Simulation summary

Calculations on chalcopyrite AISe with HSE06 yield a computed least direct gap of 0.96 eV. Measurements on AgInSe2 (I-42d) find a band gap of 1.24 eV (chalcopyrite, 300 K).

With HSEsol, we obtain for α-dirhodium trioxide a computed least direct gap of 2.73 eV. Experiment gives Rh2O3 (III, Pbca) a band gap of 1.2 eV.

Calculations on tetragonal ClMoNa₃O₄ (P4/nmm) (on the r2SCAN structure) with DD-r2SCANH with spin-orbit coupling yield a computed least direct gap of 8.22 eV.

With rev-vdW-DF2, we obtain for monoclinic Br₂Hg₃Se₂ (C2/m) a computed least direct gap of 1.24 eV. As measured, it has a band gap of 2.22 eV (direct).

Calculations on orthorhombic GaKSe₄Sn (I222) with vdW-DF2 yield a computed least direct gap of 1.18 eV. In experiments on GaKSe4Sn (γ, cubic, Pa-3), the band gap is 2.1 eV.

With PBE0, we obtain for beta-ferrous selenide (P4/nmm) a computed least direct gap of 2.37 eV.

With HSE06+D3, we obtain for double perovskite lanthanum magnesium titanate a computed least direct gap of 5.05 eV.

With r2SCAN+D4, we obtain for orthorhombic barium diiodide (Pnma) a computed least direct gap of 3.79 eV.

With HISS, we obtain for KAg2SbS3 (P-1) (on the r2SCAN structure) a computed least direct gap of 2.97 eV.

Calculations on cubic caesium silver bismuth bromide with revPBE+D3 yield a computed least direct gap of 2.35 eV. As measured, Cs2AgBiBr6 (Fm-3m) has a smallest direct gap of 2.5 eV (film, optical absorption).

With QSGW with the vertex, we obtain for rhombohedral CsIO₃ (caesium iodate) (R3m) (on the r2SCAN structure) a computed least direct gap of 6.03 eV. In experiments on it, the band gap is 4.2 eV (powder).

With DD-RSH-CAM with spin-orbit coupling, we obtain for β-gallium sesquiselenide (on the r2SCAN structure) a computed least direct gap of 2.46 eV. As measured, Ga2Se3 (Cc) has a band gap of 1.98 eV (β, 300 K, electrical).

With PBE0, we obtain for tetragonal Cu₂Rb₂S₄Ti (P4₂/mcm) (on the r2SCAN structure) a computed least direct gap of 3.73 eV.

Calculations on hexagonal AsBrHg₃S₄ (P6₃mc) with HSE06, corrected for spin-orbit coupling yield a computed least direct gap of 2.65 eV.

With HSE06+D3, we obtain for GdMnO3 (Pnma) a computed least direct gap of 2.03 eV.

Calculations on CsLaP4O12 (P21) with HSE06 yield a computed least direct gap of 7.18 eV.